{"formula": "Sr2TiSnO6", "sg": "I4/m", "xc": "DFT (PBE)", "volume [Å³ per atom]": 12.9}
{"formula": "Ba2ZrTiO6", "sg": "P4mm", "xc": "DFT (PBE)", "volume [Å³ per atom]": 14.2}
{"formula": "SiSeS", "sg": "I2_12_12_1", "xc": "WC", "volume [Å³ per atom]": 23.5}
{"formula": "CdZnS2", "sg": "P3m1", "xc": "PET-MAD-S 1.6 (machine-learned potential)", "volume [Å³ per atom]": 22.4}
{"formula": "Ga4AlAs2Sb3", "sg": "P1", "xc": "r2SCAN meta-GGA", "volume [Å³ per atom]": 26.3}
{"formula": "Co3NiSi2", "sg": "Pm", "xc": "r2SCAN meta-GGA", "volume [Å³ per atom]": 10.5}
{"formula": "Y4AlGaN6", "sg": "R3", "xc": "PET-OMat-S+D3(BJ) (machine-learned potential)", "volume [Å³ per atom]": 15.2}
{"formula": "Cd3Br5Cl", "sg": "Cm", "xc": "PBE+D3(BJ)", "volume [Å³ per atom]": 28.5}
{"formula": "Pb2NiWO6", "sg": "Fm-3m", "xc": "DFT (PBEsol)", "volume [Å³ per atom]": 12.3}
{"formula": "KScO2", "sg": "R-3m", "xc": "DFT (PBEsol)", "volume [Å³ per atom]": 13.5}
{"formula": "Ir3RuSe8", "sg": "R-3", "xc": "MACE-MPA-0 (machine-learned potential)", "volume [Å³ per atom]": 18.5}
{"formula": "SrTiO3", "sg": "P4mm", "xc": "r2SCAN meta-GGA", "volume [Å³ per atom]": 12.0, "experiment": "SrTiO3 (Pm-3m): volume = 11.91 Å³/atom (diffraction)"}
{"formula": "CdGa2Se4", "sg": "C2", "xc": "r2SCAN meta-GGA", "volume [Å³ per atom]": 26.1, "experiment": "CdGa2Se4 (I-4): volume = 25.28 Å³/atom (diffraction)"}
{"formula": "Ru2GeSi", "sg": "P2_1", "xc": "PET-OMAD-S (machine-learned potential)", "volume [Å³ per atom]": 13.5}
{"formula": "tetragonal LaOCl", "sg": "P4/nmm", "xc": "PET-OMat-S (machine-learned potential)", "volume [Å³ per atom]": 19.9, "experiment": "volume = 19.47 Å³/atom (293 K, diffraction)"}
{"formula": "SnGe3Se4", "sg": "P2_1/m", "xc": "rev-vdW-DF2", "volume [Å³ per atom]": 24.6}
{"formula": "MoPO5", "sg": "P4/n", "xc": "PET-OMat-S (machine-learned potential)", "volume [Å³ per atom]": 12.9, "experiment": "MoPO5 (Cc): volume = 12.23 Å³/atom (300 K, diffraction)"}
{"formula": "Zr2Ti2VN5", "sg": "Imm2", "xc": "SevenNet-l3i5 (machine-learned potential)", "volume [Å³ per atom]": 10.6}
{"formula": "MgIn2SnN4", "sg": "Pm", "xc": "MACE-MPA-0 (machine-learned potential)", "volume [Å³ per atom]": 15.2}
{"formula": "GaYAlN3", "sg": "C2/m", "xc": "DFT (PBEsol)", "volume [Å³ per atom]": 10.7}
{"formula": "MoRh", "sg": "P-6m2", "xc": "DFT (PBEsol)", "volume [Å³ per atom]": 14.3}
{"formula": "PdAg3", "sg": "I4/mmm", "xc": "PET-OMAD-S (machine-learned potential)", "volume [Å³ per atom]": 16.0}
{"formula": "CdHgZn2Se2S2", "sg": "Pm", "xc": "Stillinger-Weber (force field)", "volume [Å³ per atom]": 23.8}
{"formula": "SnSi2Ge", "sg": "P3m1", "xc": "DFT (PBEsol)", "volume [Å³ per atom]": 24.1}